First-principles data

BEEF-vdW predicts that a (010) slab of monoclinic Pb$_2$SeTe in C2/m (11.1 Å slab) has an electron affinity (EA) of 4.46 eV. PBEsol gives a neutral Al-on-Fe antisite (site 4 of 4) in TaNb2Fe8Al in P3m1 (36-atom cell) a density of states N(E) averaged over approximately E$_F$ ± 0.4 eV of 1.172 states/eV per atom, a degree of spin polarisation around E$_F$ of -2.30 %, a net magnetic moment of the simulation cell (spin only) of 14.2 μ_B and a maximum atom-resolved spin moment of 1.161 μ_B. LDA predicts that a (001) slab of orthorhombic Sc$_3$SeS$_2$ in Immm (11.1 Å slab) has a density of states N(E) averaged over approximately E$_F$ ± 0.2 eV of 0.603 states/eV per atom. LDA gives hexagonal Ca$_2$NCl in P6$_3$/mmc (remark: doubtful: it includes the strain energy of another functional's geometry) an enthalpy of formation of -1.89 eV per atom. HSE06 predicts that orthorhombic BaSrNiPtPb$_6$ in Amm2 has an atomic volume of 28.6 Å3/atom. OFR2 predicts that CoNi2RuCu3 in Imm2 has a density of states N(E) averaged over approximately E$_F$ ± 0.4 eV of 1.071 states/eV per atom, a degree of spin polarisation around E$_F$ of -39.75 % and a maximum atom-resolved spin moment of 1.757 μ_B. r²SCAN gives Ga at the Cd position in cubic MgCd$_3$Te$_4$ in P-43m (1 of 12 replaced) (remark: doubtful: the k-mesh, or the interpolation on it, may be too coarse) a ⟨d⟩ from the doped site to its 4 NNs of 2.796 Å. HSE06 gives Cd5ZnS6 in R3 a computed largest spacing between adjacent energy levels near the Fermi level of 2.334 eV and a computed HOMO-LUMO gap of 2.334 eV. HSE06 gives the (100) surface of PdAuAgIn in I-4m2 (8.3 Å film) a work function of 4.32 eV. GW (G0W0@PBEsol) gives a (101) slab of tetragonal NaAlH$_4$ (13.5 Å slab) (remark: doubtful) a computed E$_g$ of 7.11 eV. r²SCAN gives a neutral Mo antisite on the Al site (next to 8 Al and 4 Mo) in orthorhombic Mo$_4$NiCuAl$_{10}$ in Pmmm (simulation box of 32 atoms) a density of states N(E) averaged over approximately E$_F$ ± 0.4 eV of 0.406 states/eV per atom. r²SCAN gives tetragonal Ti$_4$VPd$_3$ in P4/mmm an a-axis lattice constant of 2.897 Å, a cell parameter along the c axis of 14.62 Å, a volumetric mass density of 7.603 g/cm³, a nearest-neighbor distance averaged over all atoms of 2.730 Å and a minimum distance between any two atoms of 2.675 Å. vdW-DF-C09 predicts that trigonal Ba$_3$ScIr$_2$O$_9$ in P-3m1 has a density of states N(E) averaged over approximately E$_F$ ± 0.4 eV of 0.571 states/eV per atom, a degree of spin polarisation around E$_F$ of -6.45 % and a maximum atom-resolved spin moment of 0.349 μ_B. optB88-vdW predicts that P substituting for C in Nb3Al2C in P4132 (1 in 4) (remark: doubtful: it includes the strain energy of another functional's geometry) has an energy of substitution of 0.43 eV. PBEsol gives NbRh5 in Cmmm a θ$_D$ from elastic constants of 497.2 K. PBEsol gives Na at the La position in 3R-LaCuO$_2$ (1 of 8 replaced) an energy of substitution of 6.84 eV. vdW-DF gives a neutral Cu vacancy in Ti4CuAl in P4/mmm (24-atom cell, from the pure elements) (remark: doubtful: it includes the strain energy of another functional's geometry) a formation energy of 1.21 eV. LDA predicts that the (001) surface of Ti6AuGa5 in Immm (11.8 Å film) has a work function of 4.06 eV. HSE06 predicts that a (10-10) slab of hexagonal Ag$_2$V$_3$S$_6$Te in P-62m (14.1 Å slab) has a density of states N(E) averaged over approximately E$_F$ ± 0.2 eV of 0.192 states/eV per atom. GW (G0W0@r²SCAN) predicts that Hg2TeBr3 in P21/c has a computed largest spacing between adjacent energy levels near the Fermi level of 2.967 eV and a computed HOMO-LUMO gap of 2.967 eV. Experimentally, it has a band gap of 2.03 eV (optical absorption edge). r²SCAN predicts that a neutral F vacancy (site 2 of 5) in monoclinic Ag$_3$PtF$_7$ in Cm (33-atom supercell, elemental reference states) (remark: doubtful: it includes the strain energy of another functional's geometry) has a formation energy of 3.32 eV. PBEsol predicts that a Ni substitutional in A7 Sb (1 of 32 replaced) has a density of states N(E) averaged over approximately E$_F$ ± 0.4 eV of 0.401 states/eV per atom. PBEsol predicts that Cl at the Se position (site 3 of 3) in triclinic Sc$_5$TeSe$_5$ in P-1 (1 of 15 replaced) has an energy of substitution of 0.36 eV. HSE06 gives AlGa3PAs2Sb in P1 an enthalpy of formation of -0.43 eV per atom. PBEsol gives PdPt3Se8 in R-3 a density of states N(E) averaged over approximately E$_F$ ± 0.4 eV of 0.586 states/eV per atom, a shear modulus (VRH average) of 34.52 GPa, a Hill Young's modulus E$_H$ of 94.70 GPa, a highest Γ-point phonon frequency of the simulation cell of 208.4 cm-1, a PdSe$_2$–PtSe$_2$ mixing energy (Pbca endmembers as reference) of -0.660 meV atom⁻¹ and a Hill-averaged Poisson ratio of 0.372. MS-B86bl gives Sb at the Se position (site 6 of 7) in trigonal Ti$_2$Pt$_2$SSe$_7$ in P3m1 (1 of 21 replaced) a density of states N(E) averaged over approximately E$_F$ ± 0.4 eV of 0.296 states/eV per atom. r²SCAN predicts that the (110) surface of Mg4In3Ga2 in C2/m (8.0 Å film) has a nearest-neighbor distance averaged over all atoms of 2.832 Å, a slab thickness between the outermost nuclei of 6.921 Å and a minimum distance between any two atoms of 2.742 Å. PBEsol gives Te substituting for Cl in Rb2AgCuBr4Cl2 in I4/mmm (1 in 8) a ⟨d⟩ from the doped site to its 2 NNs of 2.673 Å and a volume change per atom of 8.854 %. r²SCAN+SOC predicts that Zr at the Sc position (8-fold site) in hexagonal Sc$_5$Si$_3$ in P6$_3$/mcm (1 of 30 replaced) (remark: doubtful: it includes the strain energy of another functional's geometry) has an energy of substitution of 0.12 eV. r²SCAN+SOC gives a neutral Au vacancy (next to 2 Ag, 8 Au and 2 Zr) in monoclinic ZrAu$_6$Ag in C2/m (32-atom supercell, elemental reference states) (remark: doubtful: it includes the strain energy of another functional's geometry) a formation energy of 1.07 eV. TM gives a neutral B vacancy in Hf3B2Bi in P63/mmc (36-atom cell) a density of states N(E) averaged over approximately E$_F$ ± 0.4 eV of 0.373 states/eV per atom. HSE06 gives a (010) slab of orthorhombic TiWB$_2$ in Pmc2$_1$ (13.4 Å slab) a density of states N(E) averaged over approximately E$_F$ ± 0.2 eV of 0.261 states/eV per atom.